{"compound": "La4Rh3", "space_group": "I-43d", "system": "+1% biaxial strain in the (110) plane", "method": "r2SCAN", "cell volume per atom [Å³ per atom]": 26.1, "experiment": "unstrained La4Rh3 (I-43d): volume = 25.70 Å³/atom (diffraction)"}
{"compound": "TaNaO3", "space_group": "R3c", "method": "MS2", "remark": "doubtful: it includes the strain energy of another functional's geometry", "formation energy [eV atom⁻¹]": -2.64, "experiment": "TaNaO3 (orthorhombic perovskite, Pnma): formation enthalpy = -1378 kJ/mol (powder, 298 K, oxide melt solution calorimetry with thermochemical cycle)"}
{"compound": "Fe2O3", "space_group": "R-3c", "system": "-1% uniaxial strain along [0001]", "method": "rigid-ion Morse (force field)", "E_strain [meV atom⁻¹]": 0.754, "uniaxial stress (tension positive) [GPa]": -2.541}
{"compound": "NiCo2Fe3", "space_group": "Cmmm", "system": "+1.5% biaxial strain in the (010) plane, other dimensions held", "method": "PBE", "theoretical E_gap [eV]": 0.00}
{"compound": "ordered InAs0.25Sb0.75", "space_group": "R3m", "method": "LDA", "formation energy [eV atom⁻¹]": -0.12}
{"compound": "InGaS2", "space_group": "R3m", "method": "HSE06@PBE", "theoretical E_gap [eV]": 1.64}
{"compound": "GeSb2Te4", "system": "nanosheet, -2% biaxial strain in its plane", "method": "PBE", "E_strain [meV atom⁻¹]": 6.977, "average in-plane stress σ2D (+ tensile, − compressive) [N/m]": -2.398}
{"compound": "Ruddlesden-Popper TiSr2O4", "space_group": "I4/mmm", "system": "+2% biaxial strain in the (110) plane", "method": "HSE06", "theoretical lowest direct bandgap [eV]": 3.562}
{"compound": "CuAgCl2", "space_group": "P3m1", "system": "+1.2% biaxial strain in the (0001) plane", "method": "GFN1-xTB (tight binding)", "remark": "doubtful", "hole conductivity effective mass (directional harmonic mean) [m_0]": 3.877}
{"compound": "RhVCoO4", "space_group": "Imma", "method": "PBE+U", "maximum local spin moment [Bohr magnetons]": 2.660}
{"compound": "ordered MoSe0.5S1.5", "system": "nanosheet, +1.6% uniaxial strain along a shortest lattice vector, other dimensions held", "method": "PBEsol", "conduction band minimum below the vacuum level [eV]": 4.18}
{"compound": "CsNb2VO8", "space_group": "P-3", "method": "PBE+U", "lattice constant a [Å]": 5.716, "unit cell dimension c [Å]": 8.509}
{"compound": "Sr2SeSO2", "space_group": "Cc", "method": "PBEsol", "lattice constant a [Å]": 15.07, "lattice constant b [Å]": 8.260, "unit cell dimension c [Å]": 9.799, "β angle of the conventional unit cell [°]": 124.7}
{"compound": "MoSeTe", "space_group": "Pm", "method": "LDA", "remark": "doubtful: it includes the strain energy of another functional's geometry", "formation energy [eV atom⁻¹]": -0.43}
{"compound": "CdCsF2I", "space_group": "Pmmm", "system": "-1% biaxial strain in the (001) plane", "method": "PBEsol", "CBM effective mass [m_0]": 0.35}
{"compound": "MoWSe2Te2", "space_group": "P-6m2", "system": "+2.4% biaxial strain in the (0001) plane", "method": "PBE+D3(BJ)", "cell volume per atom [Å³ per atom]": 22.6}